hexagonal-diamond germanium (space group P6_3/mmc), under uniaxial strain of +1% in the [11-20] direction by Tersoff (force field) → cell volume per atom 22.8 Å^3/atom [experiment: unstrained Ge (Fd-3m): volume = 22.64 Å³/atom (298 K, diffraction)]
TiRuBi (space group P-62m), at 2 GPa by RPBE → mean density of states in a window of roughly ±0.2 eV centred on EF 0.946 states/eV per atom
Fe3Co3Mg2C2 (space group P4mm), +0.5% uniaxial strain along [110] by GGA-PBEsol → cell parameter a 3.757 angstrom, c 7.508 angstrom, calculated density 6.533 g/cm^3, mean NN distance 2.024 angstrom, minimum distance from Co to its nearest neighbors 1.868 angstrom, longest center-to-vertex distance in the Co coordination polyhedron 1.881 angstrom
ordered W0.5Mo0.5O2 (space group P-6m2) by GGA-PBEsol → conduction-band effective mass 0.62 m0
CuAl3 (space group C2/m), -1.2% uniaxial strain along [100] by GGA-PBEsol → longest center-to-vertex distance in the Cu coordination polyhedron 2.809 angstrom, mean strain normal to the load axis 0.491 %
barium strontium ruthenium oxide BaSrRu2O6 (space group Imm2) by GGA-PBEsol → cell parameter a 5.567 angstrom, b-axis length 7.875 angstrom, c 5.610 angstrom, calculated density 7.064 g/cm^3, mean NN distance 2.099 angstrom, minimum distance from O to its nearest neighbors 1.980 angstrom
yttrium indium aluminum nitride Y6InAlN8 (space group C2/m) by RPBE (remark: doubtful: it includes the strain energy of another functional's geometry) → formation enthalpy -1.34 eV atom⁻¹
ordered W0.25Mo0.75Se2 (space group Pmm2), (010) in-plane biaxial strain of +1.5% by GLLB-SC → conduction-band effective mass 0.68 m0
AsGaInP (space group Pm) by PET-MAD-S 1.6 (machine-learned potential) → formation enthalpy -0.40 eV atom⁻¹
Mg3FeF8 (space group Cmmm), +3.6% shear strain between [010] and [100] by GGA-PBEsol → max. atomic spin moment ms 3.555 μB, strain energy 0.758 meV/atom, shear stress 0.665 GPa
ordered Hf0.6Zr0.4N (space group R-3m), (0001) in-plane biaxial strain of -2% by GGA-PBE → cell volume per atom 11.6 Å^3/atom
wurtzite SiGe (space group P63mc), -1.5% uniaxial strain along [11-20] by Tersoff (force field) → cell volume per atom 21.1 Å^3/atom
BN (boron nitride) (space group Fmm2), (010) in-plane biaxial strain of +0.75% by rev-vdW-DF2 → longest center-to-vertex distance in the N coordination polyhedron 1.460 angstrom, strain perpendicular to the (010) plane 0.063 %
GaGe2SbTe5 (space group P3m1) by DFT-LDA → mean density of states in a window of roughly ±0.2 eV centred on EF 0.300 states/eV per atom
scandium aluminum gallium nitride ScAlGaN3 (space group C2/c) by GGA-PBE (remark: doubtful) → conduction-band effective mass 0.56 m0
ordered W0.25Mo0.75C (space group Pmm2), (001) in-plane biaxial strain of +2.4% by GGA-PBE → cell volume per atom 10.8 Å^3/atom
hafnium tin oxide HfSnO4 (space group P4/mmm) by SevenNet-0 (machine-learned potential) → cell volume per atom 11.2 Å^3/atom
ordered In2S2.5Se0.5 (space group C2) by DFT-LDA → lowest zone-center optical phonon frequency (negative if imaginary) 59.06 1/cm
TaNbN2 (space group P-6m2), at 6 GPa by vdW-DF-C09 → computed bandgap energy 0.00 eV
barium strontium vanadium oxide Ba2SrV6O18 (space group C222) by PBE+U → cell parameter a 8.490 angstrom, b-axis length 12.84 angstrom, c 8.010 angstrom
ordered Mg0.5Zn0.5Te (space group P3m1) by SevenNet-l3i5 (machine-learned potential) (remark: without LO-TO splitting) → maximum zone-center phonon frequency (no LO-TO splitting) 230 1/cm
rubidium potassium cadmium fluoride RbKCd2F6 (space group P4/mmm) by GGA-PBEsol → formation enthalpy -2.41 eV atom⁻¹
Ni-Mo compound NiMo (space group P-6m2) by EAM (force field) → cell volume per atom 14.3 Å^3/atom
Ge4Mo3Si4V (space group Imm2) by GGA-PBE → cell parameter a 4.607 angstrom, b-axis length 9.216 angstrom, c 8.080 angstrom, calculated density 7.180 g/cm^3, mean NN distance 2.622 angstrom
Mn-Pt-Pd compound Mn2PtPd5 (space group P4/mmm) by rSCAN → mean density of states in a window of roughly ±0.2 eV centred on EF 0.821 states/eV per atom, spin polarization near the Fermi level -22.11 %, max. atomic spin moment ms 4.145 μB
WMoS4 (space group P-3m1), on the lattice of WMoSe4 by HSE06@PBE → computed bandgap energy 0.85 eV [experiment: unstrained WMoS4 (alloy, P63/mmc): band gap = 1.4 eV (photoluminescence at ambient conditions)]
IN2ScV2 (space group P-6m2) by SCAN → formation enthalpy -0.82 eV atom⁻¹
MoS2Se2V (space group P-6m2), (0001) in-plane biaxial strain of -1.5% by PBE+rVV10L → mean density of states in a window of roughly ±0.2 eV centred on EF 0.468 states/eV per atom, spin polarization near the Fermi level -33.00 %, max. atomic spin moment ms 0.619 μB
barium calcium niobium oxide BaCaNb2O6 (space group P4/mmm) by GGA-PBEsol → cell volume per atom 13.1 Å^3/atom
CaFeO2 (space group P4/mmm) by SevenNet-l3i5 (machine-learned potential) → cell volume per atom 12.9 Å^3/atom [experiment: volume = 12.69 Å³/atom (diffraction)]
CMnSV (space group P3m1), (0001) in-plane biaxial strain of +2.4% by GGA-PBEsol → strain perpendicular to the (0001) plane -0.928 %
scandium ruthenium iridium phosphide Sc3RuIr2P3 (space group Amm2) by DFT-LDA → mean density of states in a window of roughly ±0.2 eV centred on EF 0.515 states/eV per atom